Calculated properties

- tungsten titanium vanadium oxide WTiV₂O₈ (P2/m), -1.5% uniaxial strain along [001]: GGA-PBE near-Fermi-level density of states (DOS, window half-width ≈ 0.4 eV) 0.470 states/eV per atom, spin polarisation near the Fermi level 78.69 %, largest single-site spin moment (m_max) 1.391 μ_B, E(ε) − E(0) 1.235 meV atom⁻¹, tension-positive uniaxial stress -2.266 GPa
- Pb₂Zn₂S₃Se (P3m1): GGA-PBEsol theoretical smallest direct gap 1.465 eV
- SnZnTeSe (R3m): GGA-PBE lowest q = 0 optical phonon frequency ν_opt (minus sign if imaginary) 23.98 1/cm
- ordered Hf₀.₄Ti₀.₆N (R3̄m), +0.8% uniaxial strain along [0001]: GGA-PBE near-Fermi-level density of states (DOS, window half-width ≈ 0.2 eV) 0.376 states/eV per atom
- ordered GeS₀.₅Se₀.₅, atomically thin sheet, +1% uniaxial strain along a shortest lattice vector: rev-vdW-DF2 theoretical band gap 1.12 eV
- TiNbO4 (I-4m2), -0.75% uniaxial strain along [100]: GGA-PBE near-Fermi-level density of states (DOS, window half-width ≈ 0.2 eV) 0.584 states/eV per atom, spin polarisation near the Fermi level 71.81 %, largest single-site spin moment (m_max) 0.354 μ_B, E(ε) − E(0) 0.261 meV atom⁻¹, tension-positive uniaxial stress -0.879 GPa
- Nb₂AlC MAX phase: GGA-PBE mass per unit volume 6.372 g/cm3, average nearest-neighbor distance 2.358 Å, a-axis length 3.116 Å, unit cell dimension c 13.93 Å, average Nb-site bond length (3 nearest neighbors) 2.185 Å [experiment: density = 6.34 g/cm³ (polycrystal), a = 3.106 Å (powder, X-ray diffraction)]
- TaMoS4 (P-6m2): GGA-PBE near-Fermi-level density of states (DOS, window half-width ≈ 0.2 eV) 0.389 states/eV per atom